Formula	Symmetry	Case	Method	Remark	Result	expt.
tetragonal STO	#140	As replacing O (6-fold site), 1 in 24	MS0	doubtful: it includes the strain energy of another functional's geometry	substitution energy 9.10 eV	-
trigonal RuCu3Al6	#156	neutral vacant Cu site (site 3 of 3), 30-atom cell, from the pure elements	PBEsol	-	defect formation energy 1.41 eV	-
Fe3Ir8	C2/m	-	LDA	-	mean density of states in a window of roughly ±0.4 eV centred on EF 1.096 states/eV per atom; near-EF spin polarization 0.35 %; largest single-site spin moment (m_max) 2.170 μB	-
orthorhombic Cs2AgNbSe4	#70	Ti replacing Nb, 1 in 4	r2SCAN	-	largest single-site spin moment (m_max) 0.111 μB	-
Ca5Mg	P4/mmm	-	PBEsol	-	mean density of states in a window of roughly ±0.4 eV centred on EF 1.119 states/eV per atom	-
tetragonal Mg2NF	#141	(110)-oriented surface, 7.4 Å film	HSE06	-	conduction band minimum below the vacuum level 3.03 eV	-
tetragonal V2Se	#129	2D sheet, 1 layer	HSE06+D3(BJ)	-	calculated bandgap 0.00 eV	-
MgGa5	C2/m	(110) surface, 14.7 Å film	LDA	doubtful: it includes the strain energy of another functional's geometry	surface energy 0.62 J m⁻²	-
tetragonal Mg4Sc5Al	#123	-	r2SCAN	-	mean density of states in a window of roughly ±0.2 eV centred on EF 0.903 states/eV per atom	-
In6ReSe7	P1	far pair	HISS	-	calculated largest energy gap near the Fermi level 1.253 eV; calculated energy gap between occupied and unoccupied states 1.253 eV	-
BaCeN2	P63/mmc	-	HISS	-	calculated bandgap 1.82 eV	-
tetragonal ZrBi	#129	(001)-oriented surface, 18.8 Å film	PBEsol	-	calculated bandgap 0.00 eV	-
tetragonal Nb2Co2In	#127	(101)-oriented surface, 5.6 Å film	BLYP	doubtful: it includes the strain energy of another functional's geometry	surface energy 1.44 J m⁻²	-
trigonal SrRu2O6	#162	(10-11)-oriented surface, 6.8 Å film	LDA	doubtful: the gap is so narrow that the bands may be crossed or inverted	calculated direct band gap 0.139 eV	bulk SrRu2O6 (P-31m): band gap 0.4 eV (single crystal, 10 K, Ru L3 RIXS)
cubic Fr2ScInBr6	#225	-	DD-RSH-CAM	-	calculated largest energy gap near the Fermi level 4.669 eV; calculated energy gap between occupied and unoccupied states 4.669 eV	-
orthorhombic Sr2BN2F	#62	S replacing N (6-fold site), 1 in 16	HSE06	-	length of lattice vector a 9.929 angstrom; b-axis length 3.938 angstrom; lattice constant c 10.36 angstrom; average distance from the dopant site to its nearest neighbor 1.907 angstrom; relative change in mean atomic volume 2.764 %	-